First-principles data

According to WC, K2RuI6 (Fm-3m) has a max. atomic spin moment m$_s$ of 1.112 μB.

According to PBEsol, MoWO6 (P3) (1 + 1 superlattice) has a ΔH$_f$ of -2.0 eV per atom.

According to PBEsol, Zn$_2$TaN$_3$ (Cmc2$_1$, orthorhombic) has an electron band mass of 0.75 mₑ.

According to PBEsol, ordered Zn$_{0.5}$Hg$_{0.5}$AsP (P222$_1$, orthorhombic) (2 + 2 superlattice) has a calculated electronic band gap of 0.0 eV.

At the PET-OMat-S (machine-learned potential) level, TiNiPt$_2$AlGa (Pmm2, orthorhombic) (1 + 1 superlattice) shows a ΔH$_f$ of -0.7 eV per atom.

At the PET-OMat-S (machine-learned potential) level, MoNi$_3$Pd$_4$ (P$\bar{4}$m2, tetragonal) shows a Hill shear modulus of 68.14 GPa, a Hill Young's modulus E$_H$ of 182.3 GPa, an elastic tensor component C$_{11}$ of 238.8 GPa, an elastic tensor component C$_{12}$ of 164.9 GPa, an elastic tensor component C$_{13}$ of 156.9 GPa and an elastic tensor component C$_{33}$ of 250.2 GPa.

At the r2SCAN level, Co2PtPdCu2 (P-4m2) shows a net magnetization of 0.8 μ_B/atom.

At the HSE06 level, ZrSnS$_2$TeSe (Cc, monoclinic) (1 + 1 superlattice) shows a calculated electronic band gap of 0.0 eV.

At the EAM (force field) level, W$_2$Pt$_2$AlCu (P4mm, tetragonal) (1 + 1 superlattice) shows a volume per atom of 15 Å3/atom.

At the PET-OMat-S (machine-learned potential) level, BaMgPH (P3m1, trigonal) shows a volume per atom of 22 Å3/atom.

At the rev-vdW-DF2 level, CeSnO4 (R-3m) (1 + 1 superlattice) shows a Hill shear modulus of 53.42 GPa, a Hill Young's modulus E$_H$ of 144.3 GPa, a Poisson's ratio ν$_H$ in the Hill approximation of 0.351, a longitudinal acoustic velocity (polycrystalline average) of 5.768 km/s, a polycrystalline transverse sound velocity of 2.766 km/s and a θ$_D$^el of 395.9 K.

At the r2SCAN level, TiAuGeSi (P4/nmm) shows a ρ of 8.862 g/cm3, a mean nearest-neighbour distance of 2.691 Å, an a-axis lattice constant of 3.809 Å, a unit-cell parameter c of 8.927 Å and an avg. distance from Ti to its 12 NNs of 2.878 Å.

According to PBEsol+DMFT, Rh$_6$FeIr (P$\bar{3}$m1, trigonal) (2 + 2 superlattice) has a calculated electronic band gap of 0.0 eV.

At the r2SCAN level, Pb$_3$SnSe$_2$Te$_2$ (Cm, monoclinic) shows a ΔH$_f$ of -0.5 eV per atom.

According to r2SCAN+D3(BJ), Sr$_2$AgMg (P2$_1$/m, monoclinic) has a ΔH$_f$ of -0.1 eV per atom.

According to PBEsol, In4AlBP2Bi4 (C222) (2 + 2 superlattice) has a volume per atom of 29 Å3/atom.

At the LDA level, ordered Cd$_{0.5}$Hg$_{0.5}$CN$_2$ (R$\bar{3}$m, rhombohedral) (1 + 1 superlattice) shows an electron band mass of 0.64 mₑ.

At the HSE12s level, La$_2$Lu$_2$Ge$_2$O (I4/mmm, tetragonal) shows an electronic DOS in a window of about ±0.4 eV centered on the Fermi energy of 0.618 states/eV per atom.

According to MACE-MPA-0+D3(BJ) (machine-learned potential), Hf$_2$Fe$_3$As$_2$ (R3m, rhombohedral) has a ΔH$_f$ of -0.4 eV per atom.

According to PBEsol, MnCu$_4$ZnInGa (P4/mmm, tetragonal) (1 + 1 superlattice) has an electronic DOS in a window of about ±0.4 eV centered on the Fermi energy of 0.368 states/eV per atom, a spin polarisation near the Fermi level of -18.19 % and a max. atomic spin moment m$_s$ of 3.316 μB.

According to r2SCAN, ordered Hf$_{0.5}$Ti$_{0.5}$Pd$_3$ (P4/mmm, tetragonal) (1 + 1 superlattice) has a ρ of 11.76 g/cm3, a mean nearest-neighbour distance of 2.761 Å, an a-axis lattice constant of 3.940 Å, a unit-cell parameter c of 7.866 Å, an avg. distance from Ti to its 12 NNs of 2.764 Å and an avg. distance from Hf to its 12 NNs of 2.805 Å.

According to HSE06, Er$_2$BiSe (R$\bar{3}$m, rhombohedral) has a calculated electronic band gap of 0.0 eV.

According to HSE06, Mg$_2$ScN (R$\bar{3}$m, rhombohedral) has a ΔH$_f$ of -0.3 eV per atom.

At the GFN1-xTB (tight binding) level, Nb2S3 (P21/m) shows a volume per atom of 17 Å3/atom.

According to PET-OMAD-S (machine-learned potential), ordered CdSe$_{0.5}$S$_{0.5}$ (P3m1, trigonal) (3 + 3 superlattice) has a volume per atom of 26 Å3/atom.

At the r2SCAN level, ordered Zr$_{0.5}$Ti$_{0.5}$MnCo (P$\bar{4}$m2, tetragonal) (2 + 2 superlattice) (remark: doubtful) shows a ΔH$_f$ of -0.2 eV per atom.

According to SCAN, MnFeCo (Cmmm, orthorhombic) (1 + 1 superlattice) has a net magnetization of 1.9 μ_B/atom.

According to r2SCAN, In$_4$Bi (P$\bar{3}$m1, trigonal) (remark: doubtful: differences from other cells or methods may come from unequal k-meshes, smearings or other settings) has a volume per atom of 28 Å3/atom.

At the PBEsol level, YPtPdIn (P63mc) shows a volume per atom of 20 Å3/atom.

At the BLYP level, delafossite AgAlO2 (R-3m) shows an electron band mass of 0.51 mₑ.

According to PBEsol, HoTiGe (P4/nmm, tetragonal) has an a-axis lattice constant of 4.016 Å, a unit-cell parameter c of 7.602 Å, a ρ of 7.730 g/cm3, a mean nearest-neighbour distance of 2.790 Å and an avg. distance from Ho to its 9 NNs of 3.120 Å. As measured, it has a = 4.015, c = 7.568 Å (diffraction).

At the r2SCAN level, manganese tungstate (MnWO4) (P2/c, No. 13) (remark: not the ground state) shows a net magnetization of 0.8 μ_B/atom.